Computed values

Hg2ZnTe3 (C2) by GGA-PBE -> unit cell dimension a 7.533 angstrom, b-axis length 4.873 angstrom, unit cell dimension c 10.33 angstrom
4H-Ge (P63/mmc) by GGA-PBEsol -> unit cell dimension a 4.008 angstrom, unit cell dimension c 13.13 angstrom, theoretical density 5.284 g/cm³, average nearest-neighbor distance 2.452 angstrom, minimum interatomic distance excluding H atoms 2.448 angstrom [measured: a = 3.99, c = 13.107 Å (4-layer polytype, powder X-ray diffraction refinement); Ge (diamond cubic, Fd-3m): density 5.35 g/cm³ (given as specific gravity)]
SnPtS4, two-dimensional crystal by LDA -> unit cell dimension a 3.573 angstrom, b-axis length 6.173 angstrom, average nearest-neighbor distance 2.401 angstrom, distance between the outermost atomic planes 2.788 angstrom, average distance from S to its 3 nearest neighbors 2.461 angstrom
Pt2CuAl6 (I4/mmm) by GGA-PBE -> unit cell dimension a 4.160 angstrom, unit cell dimension c 17.77 angstrom, theoretical density 6.649 g/cm³, average nearest-neighbor distance 2.543 angstrom, minimum distance between any two atoms 2.522 angstrom
ScNbH2 (Pmmm) by GGA-PBE -> unit cell dimension a 3.069 angstrom, b-axis length 3.089 angstrom, unit cell dimension c 4.916 angstrom
CsEuSi4 (Pmmm), Si-site Al (8-fold site), 1 in every 16 substituted by GGA-PBEsol -> unit cell dimension a 3.914 angstrom, b-axis length 4.256 angstrom, unit cell dimension c 9.578 angstrom, ⟨d⟩ from the doped site to its 2 NNs 2.440 angstrom, relative change in mean atomic volume 0.726 %
Mg3ZnO4 (Pm-3m), Mg-site In, 1 in every 12 substituted by r²SCAN -> unit cell dimension a 4.284 angstrom, ⟨d⟩ from the doped site to its 6 NNs 2.221 angstrom, relative change in mean atomic volume 4.430 %
TaSi2C3 (P3m1), Ta-site Sb, 1 in every 4 substituted by GGA-PBEsol -> unit cell dimension a 3.165 angstrom, unit cell dimension c 8.094 angstrom, ⟨d⟩ from the doped site to its 4 NNs 2.147 angstrom, relative change in mean atomic volume 1.105 %
CuAu-ordered Ga2PAs (P-4m2), Si substituting for As, 1 in 8 by GGA-PBEsol -> unit cell dimension a 3.916 angstrom, unit cell dimension c 5.550 angstrom, ⟨d⟩ from the doped site to its 4 NNs 2.368 angstrom, relative change in mean atomic volume -0.262 %
TiMoC (P3m1), C-site B, 1 in every 9 substituted by GGA-PBE -> unit cell dimension a 3.020 angstrom, unit cell dimension c 4.830 angstrom, ⟨d⟩ from the doped site to its 6 NNs 2.166 angstrom, relative change in mean atomic volume 0.505 %
In6P3SbAs2 (P31m) by GGA-PBEsol -> unit cell dimension a 7.396 angstrom, unit cell dimension c 7.031 angstrom
HfZrNbN3 (Imm2) by GGA-PBE -> unit cell dimension a 3.195 angstrom, b-axis length 4.497 angstrom, unit cell dimension c 9.639 angstrom, theoretical density 9.703 g/cm³, average nearest-neighbor distance 2.232 angstrom, minimum distance between any two atoms 2.205 angstrom